{"formula": "AlPS4", "sg": "P-42c", "xc": "HSE06", "calculated band gap [eV]": 3.73}
{"formula": "Ag2PtO3", "sg": "C2/m, monoclinic", "xc": "r²SCAN", "density [g/cm³]": 9.14, "cohesive energy [eV/atom]": 3.68}
{"formula": "Sc2O2Se", "sg": "P-3m1, trigonal", "xc": "AFQMC on cohesion (with the RPA's size correction)", "cohesive energy by AFQMC [eV per atom]": 6.40, "share of the cohesive energy that comes from correlation [%]": 32}
{"formula": "AgHf2O3(BO3)", "sg": "P21/m, monoclinic", "xc": "r²SCAN", "volume [Å³/atom]": 13.1}
{"formula": "Mg3O2S", "sg": "Pmm2", "xc": "r2SCAN+rVV10", "formation energy [eV/atom]": -2.50}
{"formula": "titanium(II) telluride", "sg": "P63/mmc, hexagonal", "xc": "r2SCAN+rVV10", "volume [Å³/atom]": 22.7, "lab value": "volume = 20.34 Å³/atom (diffraction)"}
{"formula": "tavorite lithium nickel fluorosulfate", "xc": "r2SCAN+U", "formation energy [eV/atom]": -1.94}
{"formula": "ZrNb2Fe5", "sg": "P63mc", "xc": "r²SCAN", "formation energy [eV/atom]": -0.04}